Calculated properties

Compound & Symmetry & System & Functional & Volume [Å³ per atom] & experimental value \\
\hline
AgCaCoH6 & F-43m & - & PET-OMat-S+D3(BJ) (machine-learned potential) & 8.3 & - \\
ordered Sn$_{0.5}$Si$_{2.5}$N$_{4}$ & Pm & - & mBEEF & 11.2 & - \\
GaCo$_{2}$Fe & Fm-3m & (001)-plane biaxial strain: +1.6% & GGA-PBEsol & 11.3 & unstrained GaCo2Fe (Fm-3m): volume 11.80 Å³/atom (diffraction) \\
alpha-MoTe$_{2}$ & - & uniaxial strain ∥ [1-100]: -1.5% & r2SCAN+rVV10 & 25.5 & unstrained MoTe2 (P63/mmc): volume 24.96 Å³/atom (diffraction) \\
Sn$_{8}$RhRu$_{3}$ & P422 & - & GGA-PBEsol & 19.3 & - \\
RhTa & P4/nmm & - & GGA-PBEsol & 15.8 & - \\
GeSe & R-3m & - & rVV10 & 25.3 & GeSe (Pnma): volume 22.57 Å³/atom (diffraction) \\
ordered Mg$_{0.5}$Zn$_{0.5}$O & Pmn2$_{1}$ & (001)-plane biaxial strain: -0.8% & optPBE-vdW & 12.8 & - \\
Ca$_{2}$LiPSe & P4/mmm & (001)-plane biaxial strain: -4.5% & GGA-PBEsol & 23.3 & - \\
AlBN$_{2}$ & P3m1 & at 4 GPa & r²SCAN & 8.1 & - \\
HgAg$_{2}$GeS$_{4}$ & I-42m & - & LDA & 21.8 & - \\
TlInSeBr6 & I-4 & - & r²SCAN & 31.6 & - \\
ZrIrCu & Cmcm & - & AM05 & 16.0 & - \\
Al$_{2}$Ga$_{2}$In$_{2}$Sb$_{5}$As & P1 & - & HSE & 29.8 & - \\
InGaAl2P4 & Amm2 & +0.5% biaxial strain in the (001) plane & GGA-PBEsol & 21.6 & - \\
Zn$_{2}$Pt$_{2}$YSr & P-3m1 & - & BEEF-vdW & 22.6 & - \\